Zn2Be2TeSe3 in Pc, No. 7 by r2SCAN → average volume per atom 21.1 Å³ per atom
Sr2(O2)(OH)2 in C2/m by r2SCAN → average volume per atom 13.8 Å³ per atom
Sb7Te in C2/m, No. 12 by r2SCAN+rVV10 → average volume per atom 29.4 Å³ per atom
silver chromium oxide Ag7CrO12 in F-43m, No. 216 by r2SCAN → average volume per atom 12.6 Å³ per atom
Au2Ti6N5 in R-3m by r2SCAN → average volume per atom 11.3 Å³ per atom
rhombohedral CrCl3 in R-3, No. 148 by r2SCAN+rVV10 → average volume per atom 22.1 Å³ per atom [experimental value: CrCl3 (P3212): volume = 22.60 Å³/atom (diffraction)]
magnesium zinc selenide MgZn4Se5 in Imm2, No. 44 by HSEsol → average volume per atom 22.1 Å³ per atom
Ta2CSe in P3m1, No. 156 by r2SCAN → average volume per atom 16.2 Å³ per atom